With DFT-r2SCAN, we obtain for the (100) surface of V3C [Pmmn] (4.1 Å film) an average nearest-neighbor distance ⟨d_NN⟩ of 2.015 Å, a slab thickness between the outermost nuclei of 2.792 Å and a shortest interatomic distance d_min of 1.970 Å.
With DFT-HSE06, we obtain for the (110) surface plane of Sr4ZnIn3 [P4/mmm] (13.9 Å film) a calculated E_g of 0.00 eV.
Calculations on the point defect Va_P[0] (site 3 of 5) in TaNb3P4 [P1] (32-atom cell, from the pure elements) with DFT-PBEsol yield an E_f of 4.54 eV.
Calculations on the point defect As_Sn in Pt2SnSi2 [P6_3/mmc] (1 in 8) with r2SCAN+SOC (remark: doubtful: it includes the strain energy of another functional's geometry) yield a substitution energy of 0.85 eV.
With DFT-r2SCAN, we obtain for Ca2RhGeSn [C2/m] a V/N of 23.5 Å^3/atom.
With DFT-r2SCAN, we obtain for the point defect Va_Co[0] (next to 1 Al, 2 Co and 9 Cu) in Co4Cu7Al [Cm] (36-atom cell, from the pure elements) (remark: doubtful: it includes the strain energy of another functional's geometry) an E_f of 0.86 eV.
With r2SCAN+D3(BJ), we obtain for the point defect Va_Ca[0] in Ca2Cu3ZnGe4 [P-4m2] (30-atom cell, from the pure elements) an E_f of 3.90 eV.
With revPBE0, we obtain for the point defect Bi_Te (next to 4 Hg) in Hg3ZnSeTe3 [R3m] (1 in 12) a calculated HOMO-LUMO gap of 0.000 eV.
Calculations on the point defect Bi_Ni[0] in NiBiSe [P2_13] (24-atom cell) with DFT-r2SCAN yield an average outward displacement of the defect's nearest neighbors of 0.327 Å and a largest host-atom relaxation distance of 0.376 Å.
Calculations on the point defect Au_Ag in Ti2AgAl3 [C2/m] (1 in 6) with DFT-PBEsol yield a DOS within ~0.4 eV of E_F of 0.522 states/eV per atom.
With rev-vdW-DF2, we obtain for Mg2Rh5B4 [Fmmm] a DOS within ~0.4 eV of E_F of 0.320 states/eV per atom.
Calculations on CoPd3Zn4 [P4/mmm] with DFT-r2SCAN yield a V/N of 13.3 Å^3/atom.
Calculations on the point defect Cu_La[0] in La2Ir3CuAl4 [C222] (30-atom cell, from the pure elements) with PET-OMAD-S (machine-learned potential) yield an E_f of 3.15 eV.
Calculations on ZrV2Ga4 [I4/mmm] with DFT-r2SCAN yield an E_f of -0.47 eV atom⁻¹.
With DFT-PBEsol, we obtain for the point defect Sn_Al (site 1 of 2) in MgZr12Al3 [P4/mmm] (1 in 6) a DOS within ~0.4 eV of E_F of 0.933 states/eV per atom.
With DFT-HSE06, we obtain for Sc substituting for Zr (18-fold site) in Zr2Co12P7 [P-6] (1 in 4) (remark: doubtful: the run may have ended in a false, metastable or unconverged electronic or spin state) a DOS within ~0.4 eV of E_F of 0.231 states/eV per atom, a near-E_F spin polarization of 34.69 %, a net μ_spin per cell of 13.94 μB and a largest on-site spin moment of 1.762 μB.
With AM05, we obtain for Co2AgCu2 [P3m1] (remark: doubtful: it includes the strain energy of another functional's geometry) an E_f of 0.18 eV atom⁻¹.
Calculations on the (100) surface plane of HgZnTe2 [Pna2_1] (7.7 Å film) with DFT-HSE06 yield a calculated minimum direct band gap of 1.850 eV.
With DFT-PBEsol, we obtain for the point defect Ge_P (site 1 of 3) in In6N2P3As [P3m1] (1 in 9) a substitution energy of 1.33 eV.
Calculations on the point defect Pb_Al in a sheet of AlCl3 (aluminum chloride) (1 in 8) with mBEEF yield an IP of 7.30 eV.
Calculations on Ti6AlSnC2 [Fm-3m] with MACE-MPA-0 (machine-learned potential) yield an E_f of -0.63 eV atom⁻¹.
Calculations on MgZn3Te4 [P3m1] with DFT-PBEsol yield a calculated minimum direct band gap of 1.283 eV. As measured, MgZn3Te4 (alloy, F-43m) has a band gap of 2.4 eV (UV-vis-NIR transmittance).
With rVV10, we obtain for a sheet of Sn5S6Se4 [C2/m] (1 layer) an E_vac − E_CBM of 5.49 eV.
With sX-LDA, we obtain for the (001) surface of CsAlTe2 [C2/c] (11.9 Å film) a calculated minimum direct band gap of 2.635 eV.